Simulation summary

formula; symmetry; case; measured; theory; remark; result
MgZnBi; C2/m; sheet, 3 layers; -; rVV10; -; "mean NN distance 2.769 Å; thickness excluding van der Waals radii 19.51 Å; average interlayer spacing 7.428 Å"
Cu2GeSeTe2 (100) surface; Imm2; 4.2 Å slab; -; r2SCAN; -; electron affinity 3.98 eV
Zr4GeC2S (11-20) surface; P-6m2; 5.0 Å slab; -; PET-OMAD-S (machine-learned potential); -; E_surf 2.26 J m⁻²
FeP4 (iron tetraphosphide); C2221; -; volume 14.13 Å³/atom (diffraction); PET-OMat-S (machine-learned potential); -; mean atomic volume 14.2 Å³/atom
HfCu2Al; P63/mmc; neutral copper self-interstitial, 32-site supercell; -; r2SCAN; -; D(E) averaged from about 0.4 eV below to about 0.4 eV above E_F 0.317 states/eV per atom
LaRhGe (001) surface; C2/m; 10.4 Å slab; -; r2SCAN; -; work function Φ 2.51 eV
Ir2CoZn; I-4m2; (100) surface, 3.7 Å film; -; PBEsol+DMFT; -; "largest lasting magnetic moment of any d shell in the paramagnetic regime 0.875 μB; maximum instantaneous local moment of a d shell 1.651 μB; effective mass enhancement 1.824"
BaCu2Al3; P6/mmm; neutral antisite copper on the aluminum sublattice, 36-atom supercell, referenced to the pure elements; -; PBEsol; -; formation energy E_f 0.59 eV
Sr3Zn2Sn4; -; (110)-oriented slab, thickness t ≈ 9 Å (ordered-cell indices), Ge substitution at the outermost Sn sites; -; PBEsol; -; D(E) averaged from about 0.2 eV below to about 0.2 eV above E_F 0.426 states/eV per atom
HfZrO4 (HZO); I41md; -; -; HSE06; -; "theoretical max. energy gap near E_F 5.948 eV; theoretical electronic gap between occupied and empty levels 5.948 eV"
Ti8Nb2C7N; P1; close dopant pair; -; GFN1-xTB (tight binding); -; pair binding energy (negative = bound) 0.032 eV
Ta2CSb2; R-3m; 2D sheet, 3 ML; -; LDA; doubtful; work function Φ 4.66 eV
LaNi2GeN (100) surface; Cmcm; 5.5 Å slab; -; HSE06; -; D(E) averaged from about 0.2 eV below to about 0.2 eV above E_F 0.256 states/eV per atom
La2ZnN2; I4/mmm; -; -; r2SCAN; -; D(E) averaged from about 0.4 eV below to about 0.4 eV above E_F 0.328 states/eV per atom
Sc5Co4Cu; P4/mmm; -; -; r2SCAN+rVV10; -; heat of formation -0.26 eV per atom
Hf3TaSe8; P-3m1; neutral hafnium self-interstitial, 36-site supercell; -; r2SCAN+D3(BJ); -; D(E) averaged from about 0.4 eV below to about 0.4 eV above E_F 0.254 states/eV per atom